{"compound": "hexagonal TiMoTe₄", "space_group": "P6̄m2, hexagonal", "system": "(0001) in-plane biaxial strain of -3%", "method": "rev-vdW-DF2", "atomic volume [Å^3/atom]": 25}
{"compound": "rhombohedral RuCo₃Si₄", "space_group": "R3, rhombohedral", "system": "[11̄00] axis strained uniaxially by -4.5%", "method": "WC", "remark": "doubtful: differences from other cells or methods may come from unequal k-meshes, smearings or other settings", "density of states N(E) averaged over approximately EF ± 0.2 eV [states/eV per atom]": 0.646, "spin polarization around the Fermi energy [%]": -15.66, "max. atomic spin moment ms [μ_B]": 0.176}
{"compound": "rhombohedral MnIrPt₄Al₂", "space_group": "R3̄m, rhombohedral", "method": "r²SCAN", "net magnetization [μB/atom]": 0.5}
{"compound": "orthorhombic YbSi", "space_group": "Cmcm, orthorhombic", "system": "+1.6% strain along [100], no Poisson relaxation", "method": "MACE-MPA-0 (machine-learned potential)", "remark": "without LO-TO splitting", "top zone-centre optical mode [cm-1]": 357}
{"compound": "Ni2GeSi", "space_group": "Pmm2", "system": "+2% uniaxial strain along [100]", "method": "WC", "density of states N(E) averaged over approximately EF ± 0.2 eV [states/eV per atom]": 0.311, "Fermi velocity averaged over the Fermi surface [10⁵ m/s]": 5.876}
{"compound": "RbKSn2O3", "space_group": "R-3m", "system": "+1% biaxial strain in the (0001) plane, other dimensions held", "method": "PBE", "computed lowest direct bandgap [eV]": 1.056}
{"compound": "tetragonal Fe₆CoPt", "space_group": "P4/mmm, tetragonal", "method": "SevenNet-l3i5 (machine-learned potential)", "arithmetic mean of the Voigt and Reuss shear moduli [GPa]": 57.82, "VRH Young's modulus [GPa]": 160.7, "single-crystal elastic constant C11 [GPa]": 338.5, "single-crystal elastic constant C12 [GPa]": 181.5, "single-crystal elastic constant C13 [GPa]": 217.1, "single-crystal elastic constant C33 [GPa]": 275.7}
{"compound": "monoclinic HfSSe", "space_group": "P2₁/m, monoclinic", "system": "[001] axis strained uniaxially by -1.6%", "method": "LDA", "E_strain [meV/atom]": 2.619, "uniaxial normal stress (compression negative) [GPa]": -2.095}
{"compound": "simple cubic Bi", "method": "r²SCAN", "density ρ [g/cm3]": 10.07, "mean distance to the closest neighbouring atom [Å]": 3.255, "unit cell dimension a [Å]": 3.255, "average distance from the Bi site to its 6 nearest neighbors [Å]": 3.255, "experimental value": "Bi (trigonal, R-3m): density 9.79 g/cm³ (single crystal, 295 K)"}
{"compound": "zinc-blende InAs", "system": "(001) in-plane biaxial strain of -2.4%", "method": "GFN1-xTB (tight binding)", "remark": "without LO-TO splitting", "top zone-centre optical mode [cm-1]": 237, "experimental value": "unstrained InAs (F-43m): highest zone-centre phonon 221.8 cm⁻¹ (polycrystal, 295 K, micro-Raman)"}
{"compound": "T′-La₂CuO₄", "space_group": "I4/mmm, tetragonal", "method": "MACE-MPA-0 (machine-learned potential)", "atomic volume [Å^3/atom]": 15, "experimental value": "La2CuO4 (Cmce): volume 13.58 Å³/atom (diffraction)"}
{"compound": "cubic CaF₂", "space_group": "Fm3̄m, cubic", "method": "PBEsol", "computed band gap [eV]": 7.2, "experimental value": "band gap 12.0 eV (298 K)"}
{"compound": "Fe3GaBi", "space_group": "R-3m", "system": "+1.6% biaxial strain in the (0001) plane", "method": "PBE", "perpendicular strain ε⊥ along the (0001) normal [%]": -0.921}
{"compound": "tetragonal ordered SrTi₀.₅Hf₀.₅O₃", "space_group": "P4/mmm, tetragonal", "system": "at 6 GPa", "method": "PBE", "unit cell dimension a [Å]": 4.009, "c-axis length [Å]": 7.953, "density ρ [g/cm3]": 6.464, "mean distance to the closest neighbouring atom [Å]": 2.126, "minimum first-shell distance around Sr [Å]": 2.758, "maximum first-shell bond length around strontium [Å]": 2.891}
{"compound": "cubic YAg₃B", "space_group": "Pm3̄m, cubic", "system": "in the unit cell of YRh₃B", "method": "LDA", "density of states N(E) averaged over approximately EF ± 0.2 eV [states/eV per atom]": 0.377}
{"compound": "rhombohedral Ba₂LaRuO₆", "space_group": "R3̄, rhombohedral", "method": "r²SCAN", "remark": "not the ground state", "atomic volume [Å^3/atom]": 16, "experimental value": "Ba2LaRuO6 (P-1): volume 15.59 Å³/atom (diffraction)"}
{"compound": "monoclinic AgSbO₂", "space_group": "C2/m, monoclinic", "method": "PBEsol", "electron effective mass m* [m₀]": 0.72}
{"compound": "trigonal B₃As₂Sb", "space_group": "P3m1, trigonal", "system": "-2.4% strain along [0001], no Poisson relaxation", "method": "MACE-MPA-0 (machine-learned potential)", "E_strain [meV/atom]": 8.074, "uniaxial normal stress (compression negative) [GPa]": -7.186}
{"compound": "rhombohedral AuVO₂", "space_group": "R3̄m, rhombohedral", "system": "ferromagnetically ordered", "method": "LDA", "net magnetization [μB/atom]": 0.3}
{"compound": "C14 Laves phase NbCo₂", "method": "PW91", "density of states N(E) averaged over approximately EF ± 0.4 eV [states/eV per atom]": 1.532, "spin polarization around the Fermi energy [%]": -7.51, "max. atomic spin moment ms [μ_B]": 0.779}
{"compound": "monoclinic Pb₂O₃", "space_group": "P2₁/c, monoclinic", "system": "[100] axis strained uniaxially by +2.4%", "method": "PBEsol", "electron effective mass m* [m₀]": 1.48}
{"compound": "trigonal Co₃Ni₄Cu₃", "space_group": "P3m1, trigonal", "system": "(0001) in-plane biaxial strain of -1%", "method": "PET-OMat-S (machine-learned potential)", "E_strain [meV/atom]": 2.749, "mean in-plane stress (negative in compression) [GPa]": -4.062}
{"compound": "rhombohedral ordered Mg₀.₁₂₅Zn₀.₈₇₅O", "space_group": "R3m, rhombohedral", "system": "(101̄0) in-plane biaxial strain of -0.5%", "method": "PBE", "c-axis length [Å]": 63.69, "density ρ [g/cm3]": 5.144, "mean distance to the closest neighbouring atom [Å]": 1.997, "minimum first-shell distance around Mg [Å]": 1.984, "maximum first-shell bond length around magnesium [Å]": 1.986, "perpendicular strain ε⊥ along the (101̄0) normal [%]": 0.513}
{"compound": "zinc-blende AlP", "space_group": "F-43m", "method": "PBE", "atomic volume [Å^3/atom]": 21}